Calculated properties

| crystal | space group | case | method | remark | highest Γ-point phonon frequency [cm-1] | experiment |
|---|---|---|---|---|---|---|
| FeIn2Si | No. 194 | - | PET-OMat-S (machine-learned potential) | doubtful: it relaxed to a cell whose proportions differ from the given one's by over 8%; without LO-TO splitting | 314 | - |
| V2Co3Ni | No. 65 | at 10 GPa | HSE06 | without LO-TO splitting | 345 | - |
| KTl2InBr4 | No. 10 | - | r2SCAN | without LO-TO splitting | 118 | - |
| HfZrP2S2 | Imm2 | - | PET-MAD-S 1.6 (machine-learned potential) | without LO-TO splitting | 383 | - |
| ordered InP0.8Sb0.2 | No. 8 | +1% uniaxial strain along [100] | r2SCAN | without LO-TO splitting | 326 | - |
| CoPt8 | I4/mmm | -0.75% biaxial strain in the (001) plane | PBEsol | without LO-TO splitting | 190 | - |
| BaSrAg2P2 | No. 164 | - | r2SCAN | without LO-TO splitting | 229 | - |
| In2Ga2NAs3 | No. 156 | - | PBEsol | without LO-TO splitting | 507 | - |
| K2ZnGeO4 | I-4 | on the lattice of K2CdGeO4 | r²SCAN+D3(BJ) | without LO-TO splitting | 747 | unstrained K2ZnGeO4 (Pca21): highest zone-centre phonon 801.5 cm⁻¹ (powder, Raman) |
| PtCoO2 | No. 166 | - | PBEsol | without LO-TO splitting | 709 | highest zone-centre phonon 728 cm⁻¹ (delafossite, A1g, highest of Raman-active modes only, Raman scattering) |
| NbB4 | No. 71 | - | PBEsol | without LO-TO splitting | 822 | - |
| BaCdPb | No. 194 | - | WC | doubtful: it relaxed to a cell whose proportions differ from the given one's by over 8%; without LO-TO splitting | 134 | - |
| Hf2PtPd | No. 123 | - | PET-MAD-S 1.6 (machine-learned potential) | doubtful: it relaxed to a cell whose proportions differ from the given one's by over 8%; without LO-TO splitting | 152 | - |
| Ta5Ge | No. 65 | on the lattice of Ta5Sn | PET-OMAD-S (machine-learned potential) | without LO-TO splitting | 182 | - |
| Rb2BaThS4 | P2/m | - | r2SCAN | without LO-TO splitting | 278 | - |
| MgHg4S4Se | No. 160 | - | r2SCAN | without LO-TO splitting | 355 | - |
| CsMg4PAs2 | No. 123 | - | r²SCAN+D3(BJ) | without LO-TO splitting | 330 | - |
| LaFCl2 | No. 194 | - | PET-MAD-S 1.6+D3(BJ) (machine-learned potential) | without LO-TO splitting | 330 | - |
| BaCaAg2Sn2 | No. 44 | -1.5% biaxial strain in the (100) plane | MACE-MPA-0 (machine-learned potential) | without LO-TO splitting | 133 | - |
| ZnHgSeTe | P3m1 | -3% biaxial strain in the (001) plane | PBEsol | without LO-TO splitting | 218 | - |
| BeCd3Te4 | No. 121 | - | PET-OMAD-S (machine-learned potential) | without LO-TO splitting | 424 | - |
| Mg2Cd2STe3 | No. 25 | - | HSE06 | without LO-TO splitting | 324 | - |
| Sr3Ag2Zn2P4 | P-3m1 | - | r2SCAN | without LO-TO splitting | 297 | - |
| Cd3HgS3Se | No. 156 | - | PET-OMAD-S+D3(BJ) (machine-learned potential) | without LO-TO splitting | 300 | - |
| Sr2CaIn3Bi6 | No. 12 | - | r2SCAN | without LO-TO splitting | 150 | - |
| Lu2Se3 | R-3c | - | HSE06 | without LO-TO splitting | 201 | - |
| TiPdGe | F-43m | +0.75% biaxial strain in the (110) plane | PET-OMat-S (machine-learned potential) | without LO-TO splitting | 242 | - |
| CdZnSeTe | No. 24 | at 8 GPa | HSE06 | without LO-TO splitting | 248 | - |
| La6Al2O | No. 225 | +0.75% uniaxial strain along [110] | MACE-MPA-0 (machine-learned potential) | without LO-TO splitting | 241 | - |
| MoPt3 | No. 59 | - | EAM (force field) | without LO-TO splitting | 174 | - |
| Cs2KLa3Te6 | No. 12 | - | PBEsol | without LO-TO splitting | 141 | - |
| copper metasilicate | No. 51 | +1% biaxial strain in the (001) plane | r²SCAN+D3(BJ) | not the ground state; without LO-TO splitting | 1095 | - |